Calculated properties

PBEsol run on hexagonal CdSe finished: theoretical smallest direct gap = 0.418 eV [expt.: band gap 1.74 eV (hexagonal)]
PBE0@PBE run on BaSrHf2O6 in P4/mmm finished: theoretical smallest direct gap = 6.405 eV
PBE run on CsTlTiF6 in P3m1, uniaxial strain ε = -1% along [11-20] finished: theoretical smallest direct gap = 4.103 eV
GW (G0W0@LDA) run on Mo2Se3Te in P3m1 (remark: doubtful) finished: theoretical smallest direct gap = 1.520 eV [expt.: Mo2Se3Te (alloy, P63/mmc): optical gap 1.42 eV (1 layer, photoluminescence peak)]